{"compound": "Y2TcO4", "space_group": "Cmce", "system": "bands: r2scan, kelvin: 600", "method": "r2SCAN+DMFT on the frontier bands at 600 K, paramagnetic", "E_g from paramagnetic frontier-band DMFT [eV]": 1.6, "screened local moment along a single axis in paramagnetic frontier-band DMFT [μB]": 2.9}
{"compound": "Ni3InH", "space_group": "Pm-3m", "method": "r2SCAN meta-GGA", "net magnetic moment μ [μ_B/atom]": 0.00}
{"compound": "Ca2Zr3O8", "space_group": "Pm", "system": "spin-unpolarized", "method": "r2SCAN meta-GGA", "volume [Å3/atom]": 13.0}
{"compound": "ScNi2Ge", "space_group": "R-3m", "method": "r2SCAN meta-GGA", "D_calc [g/cm^3]": 7.15, "E_hull (compound itself excluded from the hull) [meV per atom]": 117, "energy of cohesion [eV atom⁻¹]": 4.85, "total density of states (TDOS) at E_F [per eV per atom]": 0.47}
{"compound": "ordered TlBr0.5Cl0.5", "space_group": "Fm-3m", "method": "r2SCAN+rVV10", "D_calc [g/cm^3]": 7.49, "E_hull (compound itself excluded from the hull) [meV per atom]": 6, "energy of cohesion [eV atom⁻¹]": 2.95}
{"compound": "Li10Mn2O7", "space_group": "P-1", "method": "DFT (PBE)", "volume [Å3/atom]": 9.6}
{"compound": "anti-Ruddlesden-Popper Sr4Sb2O", "space_group": "I4/mmm", "method": "HSE06 hybrid DFT", "calculated minimum direct band gap [eV]": 1.71}
{"compound": "NaMnF4", "space_group": "C2/m", "method": "r2SCAN+rVV10", "calculated minimum direct band gap [eV]": 1.93}
{"compound": "LuOF (lutetium oxyfluoride)", "space_group": "P42/mmc", "method": "r2SCAN+rVV10", "D_calc [g/cm^3]": 9.51, "E_hull (compound itself excluded from the hull) [meV per atom]": 74, "energy of cohesion [eV atom⁻¹]": 6.90}
{"compound": "NaW2O6", "space_group": "P4/mmm", "method": "r2SCAN meta-GGA", "formation energy per atom [eV atom⁻¹]": -2.34}
{"compound": "AgBe2AlTe4", "space_group": "I-4", "method": "r2SCAN+rVV10", "net magnetic moment μ [μ_B/atom]": 0.00}
{"compound": "ordered Mg0.75Cd0.25S", "space_group": "P-43m", "method": "r2SCAN meta-GGA", "calculated minimum direct band gap [eV]": 3.28}
{"compound": "L12 ZrAl3", "space_group": "Pm-3m", "experiment": "ZrAl3 (tetragonal, I4/mmm): density 4.1 g/cm³", "method": "DFT (PBE)", "D_calc [g/cm^3]": 4.13, "E_hull (compound itself excluded from the hull) [meV per atom]": 27, "energy of cohesion [eV atom⁻¹]": 4.58, "total density of states (TDOS) at E_F [per eV per atom]": 0.45}
{"compound": "CrAsO4", "space_group": "I41md", "system": "start: r²SCAN", "method": "spin-polarised G₀W₀@r2SCAN (with PBE+U's spin-orbit coupling added)", "E_g (r²SCAN+G₀W₀+SOC) [eV]": 1.47, "exchange splitting of the conduction band edge from G0W0 on top of r2SCAN including spin-orbit coupling [eV]": 0.00, "E(lowest empty d) − E_CBM (G₀W₀/r²SCAN + SOC) [eV]": 1.45}
{"compound": "ErBi2O4Br", "space_group": "P4/mmm", "method": "HSE06 hybrid DFT", "remark": "4f levels left out", "calculated electronic band gap [eV]": 2.27}
{"compound": "CeTcFeB6", "space_group": "Imm2", "method": "r2SCAN meta-GGA", "formation energy per atom [eV atom⁻¹]": -0.51}
{"compound": "Rb2PbF6 (rubidium hexafluoroplumbate)", "space_group": "Fm-3m", "method": "r2SCAN+rVV10", "D_calc [g/cm^3]": 5.01, "E_hull (compound itself excluded from the hull) [meV per atom]": 54, "energy of cohesion [eV atom⁻¹]": 3.75}
{"compound": "MnFe2N3", "space_group": "I-4m2", "method": "r2SCAN meta-GGA", "formation energy per atom [eV atom⁻¹]": -0.26}
{"compound": "Li2MnSiO4", "space_group": "I-4", "experiment": "Li2MnSiO4 (Pmn21): volume 10.52 Å³/atom (295 K, diffraction)", "method": "r2SCAN+U", "volume [Å3/atom]": 10.6}
{"compound": "CaBe5N4", "space_group": "I-4", "method": "DFT (PBE)", "volume [Å3/atom]": 7.8}
{"compound": "Cs3Ta2Te6", "space_group": "Cm", "method": "r2SCAN meta-GGA", "volume [Å3/atom]": 43.8}
{"compound": "KCo2S3", "space_group": "Cmcm", "method": "r2SCAN meta-GGA", "maximum local moment m_max [μB]": 2.11, "saturation magnetisation μ_0M_s [T]": 0.00, "absolute spin polarisation at the Fermi level [%]": 0.0, "energy of the lowest non-ferromagnetic order relative to the ferromagnetic state [meV per magnetic atom]": -94}
{"compound": "Rh3CdInPb", "space_group": "P3m1", "method": "r2SCAN meta-GGA", "net magnetic moment μ [μ_B/atom]": 0.00}
{"compound": "AuVF6", "space_group": "P-1", "method": "r2SCAN+U", "formation energy per atom [eV atom⁻¹]": -2.24}